Simulation summary

Cu₉PtZn₂Ni₃ in Cm
functional: DFT (r2SCAN)
E_form: -0.1 eV/atom

SnZnN₂ in P2₁/c
functional: SevenNet-0+D3(BJ) (machine-learned potential)
remark: without LO-TO splitting
highest phonon wavenumber at q = 0 (without LO–TO splitting): 637 cm⁻¹

PtTa₃S₄Te₄ in R3m
functional: DFT-LDA
N(E) within ~0.4 eV of E_F: 0.621 states/eV per atom

SnNa₂MgS₄ in P4̄2m
functional: hybrid DFT (HSE06)
CBM effective mass: 0.32 mₑ

Zn₃Mg₃S₂Se₄ in P3m1, at a pressure of 4 GPa
functional: DFT (PBEsol)
calculated minimum vertical band gap: 1.941 eV

Ag₂Au₅Ni in I4/mmm
functional: DFT (PBEsol)
lowest zone-center optical phonon frequency (negative if imaginary): 60.18 cm⁻¹

GeSi₃C₃Sn in P3m1
functional: rMS-RPBEl
average volume per atom: 14 A^3/atom

C₃₂H₂₂Br₂O₂ in P1̄
functional: rVV10
average volume per atom: 10 A^3/atom
experiment: volume 10.48 Å³/atom (153 K, diffraction)

Cd3N2 in R-3c
functional: LAK
remark: doubtful: it includes the strain energy of another functional's geometry
E_form: 0.4 eV/atom
experiment: Cd3N2 (Sc2O3 type, Ia-3): formation enthalpy 38.6 kcal/mol (298 K)

MoV₃C₄ in P4/mmm
functional: DFT (PBEsol)
E_form: -0.4 eV/atom

AlBN₂ in P3m1
functional: DFT-LDA
CBM effective mass: 0.49 mₑ

Zr4PSe5 in C2/m, +2.4% biaxial strain in the (001) plane
functional: DFT (r2SCAN)
a: 16.96 Å
unit-cell parameter b: 3.851 Å
unit-cell parameter c: 7.538 Å
mass density: 5.470 g/cm3
average nearest-neighbor distance: 2.665 Å
minimum distance from Se to its nearest neighbors: 2.683 Å

NbMoCu2Al4 in P-4m2
functional: hybrid DFT (HSE06)
N(E) within ~0.4 eV of E_F: 0.458 states/eV per atom

ZnCdSr₂O₂Se₂ in P3m1
functional: DFT (PBEsol)
Θ_D (elastic): 268.5 K

wurtzite MgTe in P6₃mc
functional: MACE-MPA-0 (machine-learned potential)
remark: without LO-TO splitting
highest phonon wavenumber at q = 0 (without LO–TO splitting): 241 cm⁻¹

CoMo₈ in I4/mmm
functional: DFT (PBEsol)
spin polarization ratio near the Fermi energy: -1.42 %